tetragonal TlReO4 [I41/amd] by DFT-r2SCAN → magnetization M 0.00 μB/atom
monoclinic SrCaBe2O4 [Pc] by r2SCAN+rVV10 → modulus of rigidity 47 GPa, modulus of elasticity in tension 125 GPa
orthorhombic SnTe [Cmcm] by r2SCAN+rVV10 → D_calc 6.46 g/cm3, cohesive energy of the solid 3.24 eV atom⁻¹, DOS(EF) 0.009 per eV per atom; vs experimental value: SnTe (Fm-3m): cohesive energy 568 kJ/mol (heats of formation); SnTe (rock salt, Fm-3m): density 6.4 g/cm³ (300 K)
AgScCl4 [Cmmm], Mg on Sc's site by the study of a defect (r2SCAN, along one configuration coordinate) → width of the acceptor-related luminescence band at room temperature 0.43 eV, defect Huang-Rhys factor S 17.1
cubic GdGa15As16 (310) surface [I-43m] by DFT-r2SCAN → surface energy γ 0.92 J m⁻²
tetragonal LiLaPd6B [P4/nmm] by DFT-r2SCAN → magnetization M 0.00 μB/atom
orthorhombic NiRh2 [Immm] by DFT-r2SCAN → maximum magnetic moment on an individual atom 0.83 μ_B, saturation magnetisation μ_0M_s 0.52 T, absolute spin polarisation at the Fermi level 21 %, E(lowest non-FM order) − E(FM) 6 meV per magnetic atom
trigonal TlGa2(BO3)3 [P-3c1] by r2SCAN+rVV10 → vertical energy gap from the conduction band edge to the next band up 0.19 eV, smallest energy separation to the next band among states near the valence band maximum 0.00 eV, effective hole mass mh* along the direction of smallest mass 2.16 mₑ, mh* along the heaviest direction 47.74 mₑ, splitting between the spin-up and spin-down valence band maxima 0.00 eV, splitting between the top two valence bands at the VBM 0.04 eV
tetragonal Li2CdGeO4 [I-42m] by HSEsol → cell volume per atom 11.2 Å^3/atom; vs experimental value: Li2CdGeO4 (Pmn21): volume 11.65 Å³/atom (diffraction)
BaAu3Ga4 [P4/mmm] by a learned potential, on a structure that the potential relaxed and DFT didn't → mean atomic volume of the structure optimised with a machine-learned potential and not with DFT 20.93 Å^3/atom, MLIP formation energy (MLIP-relaxed structure, no DFT relaxation) -0.456 eV atom⁻¹, MLP-predicted formation energy with respect to competing phases for a structure relaxed by the MLP only, without DFT 5 meV atom⁻¹
trigonal Hf2(CN2)N2 [P-3m1] by DFT-r2SCAN → D_calc 8.20 g/cm3, energy above the convex hull of competing phases -41 meV atom⁻¹, cohesive energy of the solid 6.94 eV atom⁻¹
monoclinic Ba7GdZr2Ti6O23N [Cm] by DFT-r2SCAN → enthalpy of formation -3.37 eV atom⁻¹
SrScSbS [P4/nmm] by DFT-r2SCAN → cell volume per atom 26.4 Å^3/atom
tetragonal Ag2MgO4 [I41/amd] by DFT-r2SCAN → D_calc 5.38 g/cm3, energy above the convex hull of competing phases 144 meV atom⁻¹, cohesive energy of the solid 3.49 eV atom⁻¹
tetragonal MgAl2GeN4 [I-42m] by DFT-r2SCAN → magnetization M 0.00 μB/atom
NiAs-type MgTe [P63/mmc] by r2SCAN+rVV10 → mean specific surface energy of the Wulff polyhedron 0.56 J m⁻², proportion of the equilibrium particle surface occupied by the dominant facet type 39 %, flatness of the crystal's equilibrium form 1.08, elongation of the equilibrium crystal shape 1, sphericity of the Wulff shape 0.96, nanoparticle formation energy (size 5 nm) -0.893 eV atom⁻¹
hexagonal ZrWC2 [P63/mmc] by DFT-r2SCAN → magnetization M 0.00 μB/atom
rhombohedral In31CmO48 [R-3] by DFT-HSE06 → calculated band gap 1.89 eV
Ni13IrO14 [R-3] by r2SCAN+U → maximum magnetic moment on an individual atom 1.66 μ_B, saturation magnetisation μ_0M_s 0.04 T, absolute spin polarisation at the Fermi level 100 %, E(lowest non-FM order) − E(FM) -75 meV per magnetic atom
monoclinic Sc6N5F [C2/m] by DFT-r2SCAN → magnetization M 0.00 μB/atom
Zr8Pb2C7 [R-3m] by DFT-PBEsol → cell volume per atom 14.9 Å^3/atom
monoclinic Tl2WO6 [P2/c] by r2SCAN+U → D_calc 9.68 g/cm3, energy above the convex hull of competing phases 33 meV atom⁻¹
Co4Si [P-1] by DFT-r2SCAN → enthalpy of formation -0.12 eV atom⁻¹
tetragonal K2Zr3N4Te [P4/nmm] by DFT-r2SCAN → enthalpy of formation -1.45 eV atom⁻¹
monoclinic LiLa2YTa2O8F4 [C2/c] by DFT-r2SCAN → magnetization M 0.00 μB/atom
orthorhombic WFeAl2Si2 (001) surface [Pmma], spin polarisation off by DFT-r2SCAN → surface energy γ 1.67 J m⁻²
monoclinic Cu8P2S5 [Cm] by DFT-r2SCAN → enthalpy of formation -0.17 eV atom⁻¹
rhombohedral NaHf3TaC3S2 (0001) surface [R3m] by the study of adsorption in HSE06+D4 (starting from r2SCAN's structures) (remark: on one of two sides that nearly tie) → energy of adsorption of oxygen from D4-corrected HSE06 1.64 eV
orthorhombic HgCdSeS [I212121] by DFT-r2SCAN → r2SCAN electronic dielectric constant 8.53
tetragonal KHf2Ta7C9 [P4/mmm] by DFT-r2SCAN → enthalpy of formation -0.64 eV atom⁻¹
tetragonal Li3VO4 [I-42m] by DFT-PBEsol → cell volume per atom 10.5 Å^3/atom; vs experimental value: Li3VO4 (Pmn21): volume 10.65 Å³/atom (diffraction)
perovskite LaRhO3 (001) surface by DFT-PBEsol → surface energy γ 1.44 J m⁻²